half-Heusler titanium nickel tin by rVV10 -> elastic modulus C33 213 GPa, elastic modulus C44 63.9 GPa, elastic modulus C66 63.9 GPa
magnesium metasilicate ilmenite by BEEF-vdW -> elastic modulus C33 337 GPa, elastic modulus C44 93.5 GPa, elastic modulus C66 144 GPa [expt.: C33 368 GPa (single crystal, Brillouin spectroscopy at room conditions), C44 106 GPa (ilmenite, single crystal), C66 152 GPa (ilmenite, single crystal)]
rock-salt barium sulfide by optB88-vdW -> elastic modulus C33 104 GPa, elastic modulus C44 17.9 GPa, elastic modulus C66 17.9 GPa
C15 NbCr2 (Fd-3m, no. 227) by r²SCAN+rVV10 -> elastic modulus C33 317 GPa, elastic modulus C44 75.5 GPa, elastic modulus C66 75.5 GPa
C15 ZrFe2 (Fd-3m) by vdW-DF3-opt2 -> elastic modulus C33 236 GPa, elastic modulus C44 81.1 GPa, elastic modulus C66 81.1 GPa
kieserite-type FeSO4·H2O by revPBE -> elastic modulus C33 55.9 GPa, elastic modulus C44 19.9 GPa, elastic modulus C66 28.6 GPa
gallium antimonide (GaSb) by r2SCAN -> elastic modulus C33 85.9 GPa, elastic modulus C44 43.6 GPa, elastic modulus C66 43.6 GPa [expt.: C44 43.16 GPa (298 K, ultrasonic wave velocities)]
HoPO4 (I41/amd) by HSE06+D3 -> elastic modulus C33 400 GPa, elastic modulus C44 83.1 GPa, elastic modulus C66 18.7 GPa
NbRh3 (Pm-3m) by r²SCAN+D3 -> elastic modulus C33 448 GPa, elastic modulus C44 203 GPa, elastic modulus C66 203 GPa
cubic perovskite rubidium calcium fluoride by optB86b-vdW -> elastic modulus C33 116 GPa, elastic modulus C44 20.9 GPa, elastic modulus C66 20.9 GPa
kagome metal CsTi3Bi5 by r²SCAN+rVV10 -> elastic modulus C33 27.5 GPa, elastic modulus C44 12.5 GPa, elastic modulus C66 25.4 GPa
LiCAF (LiCaAlF6) (P-31c, no. 163) by LDA -> elastic modulus C33 118 GPa, elastic modulus C44 58.4 GPa, elastic modulus C66 39.8 GPa